Computed values

Compound & Space group & System & Method & Remark & Result & expt. \\
\hline
Pd2AuSn4 & #166 & - & PBEsol & - & formation enthalpy -0.4 eV/atom & - \\
(100)-oriented YbCu2Si2 surface & #139 & 3.9 Å thin film & HISS & doubtful: it includes the strain energy of another functional's geometry & surface energy per unit area 1.4 J m⁻² & - \\
Sc8Te & P-62m & (10-10) surface, 14.5 Å film & r2SCAN & - & average distance from each atom to its closest neighbor 3.031 angstrom; slab thickness between the outermost nuclei 12.70 angstrom; shortest interatomic distance d_min 2.904 angstrom & - \\
La2W2O9 & P-1 & K substituting for W (5-fold site), 1 in 4 & r2SCAN & doubtful & substitution energy 12.8 eV & - \\
AlSb & P42/mnm & (100) surface, 11.2 Å film & SOGGA & - & E_vac − E_CBM 4.6 eV & AlSb (zincblende, F-43m): electron affinity 3.65 eV \\
Mg2PdAl & #194 & - & EAM (force field) & without LO-TO splitting & top zone-centre optical mode 304 cm-1 & - \\
Ni2AuCu & #99 & - & optB86b-vdW & - & density of electronic states g(E) within roughly 0.2 eV on either side of the Fermi level 1.161 states/eV per atom; Fermi-surface average of vF 2.145 10⁵ m/s; spin polarization around the Fermi energy -58.64 %; largest local spin magnetic moment μ_spin 0.437 μ_B & - \\
Ta3Al2C & #213 & tin atom occupying an aluminum lattice site (Sn_{Al}), 1/8 substitution & PET-OMAD-S (machine-learned potential) & - & substitution energy 0.9 eV & - \\
Zr3S4Se2 & #164 & phosphorus atom occupying a selenium lattice site (P_{Se}), 1/14 substitution & r2SCAN+D3(BJ) & - & unit-cell parameter a 3.705 angstrom; unit cell dimension c 17.78 angstrom; average distance from the dopant site to its 3 nearest neighbors 2.556 angstrom; relative variation of the volume per atom -0.750 % & - \\
K2CdP2O7 & #15 & fluorine atom occupying an oxygen lattice site (F_{O}) (site 3 of 4), 1/14 substitution & SevenNet-l3i5+D3(BJ) (machine-learned potential) & - & substitution energy 0.9 eV & - \\
(110)-oriented BaSn2O3 surface & #15 & 10.0 Å thin film & HISS+SOC & - & E_vac − E_CBM 2.5 eV & - \\
VCr2Mn & I4/mmm & Ni substituting for Mn, 1 in 8 & PBEsol & - & substitution energy 0.8 eV & - \\
AgAs2 & P21/c & - & HSE06 & - & calculated largest gap near EF 0.950 eV; calculated occupied-unoccupied gap 0.950 eV & - \\
(100)-oriented Pt2Ni surface & #139 & 5.4 Å thin film & N12 & - & magnetization M 0.4 Bohr magnetons per atom & - \\
Ca3CoMnO6 & #167 & - & PBEsol+U & - & largest local spin magnetic moment μ_spin 2.555 μ_B & - \\
PtPd3 & I4/mmm & neutral C interstitial, 32-atom cell & PBEsol & - & density of electronic states g(E) within roughly 0.4 eV on either side of the Fermi level 1.478 states/eV per atom & - \\
Cs2HgF5 & #123 & neutral vacant fluorine site (Va_{F}) (5-fold site), relative to the pure elements, supercell of 32 atoms & LDA & - & E_f 1.4 eV & - \\
Mg3Y3Zn2Al & - & slab cut parallel to the (10-10) plane, thickness ≈ 13 Å, indices referred to the ordered cell, Gd substituted for the outermost Y & PBEsol & doubtful: the cells may differ in a second way, such as a distortion that only some of them made, so their differences needn't come from the stated change & E_vac − EF 3.5 eV & - \\
TiMoSeTe3 & #12 & - & r2SCAN+rVV10 & - & formation enthalpy -0.6 eV/atom & - \\
In2Al2NAs3 & Amm2 & neutral As-on-N antisite, 32-atom cell & r2SCAN & doubtful: the result may have an error that comes from the set-up or the analysis & average outward movement of the atoms coordinating the defect site 0.512 angstrom & - \\
Ca2MgCu2 & P-3m1 & neutral H interstitial, 30-atom cell & v2-sregTM & - & density of electronic states g(E) within roughly 0.4 eV on either side of the Fermi level 0.644 states/eV per atom & - \\
TiRu2Si & Fm-3m & (110) surface, 6.3 Å film & HSE06 & - & calculated bandgap energy 0.0 eV & bulk TiRu2Si (Fm-3m): band gap 0.24 eV (polycrystal) \\
Ca3Ag2Zn & #123 & zirconium atom occupying a calcium lattice site (Zr_{Ca}) (next to 4 Ag and 4 Zn), 1/12 substitution & N12 & doubtful: it includes the strain energy of another functional's geometry & substitution energy 0.2 eV & - \\
(10-11)-oriented Ni2Se3 surface & #167 & 7.5 Å thin film & HISS & - & density of electronic states g(E) within roughly 0.2 eV on either side of the Fermi level 0.359 states/eV per atom & - \\